Simulation summary

Formula	Symmetry	observed	Theory	V/N [Å^3/atom]
BaAg2SnS4	I222	volume = 24.78 Å³/atom (diffraction)	r2SCAN meta-GGA	25.4
Pd	-	volume = 14.75 Å³/atom (diffraction)	vdW-DF-cx	14.6
TiSn3O8	C222	-	DFT (PBE)	13.6
Cd3HgTe4	P-43m	-	Stillinger-Weber (force field)	33.9
YAuTi2O6	Pmn21	-	MACE-MPA-0 (machine-learned potential)	12.2
FePtNi2	Pmmm	-	DFT (PBEsol)	11.9
InAlO3	R32	-	DFT (PBEsol)	10.6
FePd	R-3m	-	MACE-MPA-0 (machine-learned potential)	14.1
Pd6Si2Ge	P-6	-	PET-OMat-S (machine-learned potential)	14.7
PdNiGeSi	P21/m	-	DFT (PBEsol)	13.9
PtNiGe2	Pmn21	-	DFT (PBE)	15.4
ordered ZrGe0.5Si0.5O4	I-4	-	MACE-MPA-0 (machine-learned potential)	10.6
Sn4HfGe3N8	Pm	-	PET-OMat-S (machine-learned potential)	15.1
GeSi5	C2/m	-	GFN1-xTB (tight binding)	22.3
GaVC2	R3m	-	DFT (PBEsol)	12.1
ordered Al0.25Ga0.75P	P-43m	-	DFT (PBE)	20.9
w-BN	-	BN (F-43m): volume = 5.91 Å³/atom (diffraction)	DFT (PBEsol)	5.9
In2Ga3AlSb4As2	Cm	-	PET-OMat-S (machine-learned potential)	30.0
ordered In0.5Ga0.5As0.25Sb0.75	Amm2	-	PBE+D3(BJ)	30.6
Ni2Al5	R-3m	-	DFT-LDA	13.6
TiTaCoAl3	Amm2	-	DFT (PBEsol)	14.5
ordered Hg0.25Zn0.75Te	Cm	-	PET-MAD-S 1.6 (machine-learned potential)	30.2
YRe2GeC	Cmcm	-	MACE-MPA-0 (machine-learned potential)	16.2
ordered Hf1.5Zr1.5N2	Cm	-	PET-OMat-S (machine-learned potential)	14.4